Calculated properties

orthorhombic B1 In2 N7 Sc4 (space group Imm2) was studied in GGA-PBE, where its electron effective mass equals 1.45 mₑ.
Within BLYP, cubic Ge1 O4 Ti1 (space group F-43m) (remark: without LO-TO splitting) is found to have a highest phonon wavenumber at q = 0 (without LO–TO splitting) of 970 cm^-1.
Within PET-OMat-S+D3(BJ) (machine-learned potential), trigonal Ge1 P2 Pb1 (space group P3m1) (-3.6% biaxial strain in the (0001) plane) is found to have an E<sub>strained</sub> − E<sub>unstrained</sub> of 23.71 meV atom⁻¹ and a mean biaxial stress (tension positive) of -4.063 GPa.
rhombohedral Al4 As1 In4 P4 Sb3 (space group R3m) (+1% biaxial strain in the (0001) plane) was studied in r²SCAN, where its computed lowest direct bandgap equals 0.652 eV.
tetragonal Co11 Ta5 (space group P4mm) was studied in GGA-PBEsol, where its cell volume per atom equals 12.2 Å^3/atom.
tetragonal Cu1 Zr2 (space group I4/mmm) was studied in DFT-LDA, where its cell volume per atom equals 18.2 Å^3/atom. In experiments on it, the volume is 19.33 Å³/atom (diffraction).
Within LAK, fcc zirconium is found to have a cell volume per atom of 24.9 Å^3/atom. When Zr (Im-3m) is measured, the volume is 23.72 Å³/atom (diffraction).
protoenstatite (magnesium metasilicate) was studied in DFT-LDA, where its ΔE<sub>f</sub> equals -3.20 eV atom⁻¹. In the lab, it shows a formation enthalpy of -3086.2 kJ/mol for Mg2Si2O6 (protoenstatite, 298 K).
A sheet of HfZrSeS3O2 (+1% biaxial strain in its plane) was studied in DFT-LDA, where its electron effective mass equals 0.77 mₑ.
Within GGA-PBEsol, Ni4GeSi3 (space group Pm) is found to have a ΔE<sub>f</sub> of -0.53 eV atom⁻¹.
tetragonal Br1 Cs1 I2 Sn1 (space group P4/mmm) (+1.6% biaxial strain in the (001) plane) was studied in DFT-LDA, where its cell volume per atom equals 42.8 Å^3/atom.
Within GGA-PBE, rhombohedral Au3 Ba2 O8 Sb3 (space group R32) is found to have a density of states within about 0.4 eV of the Fermi energy of 0.377 states/eV per atom.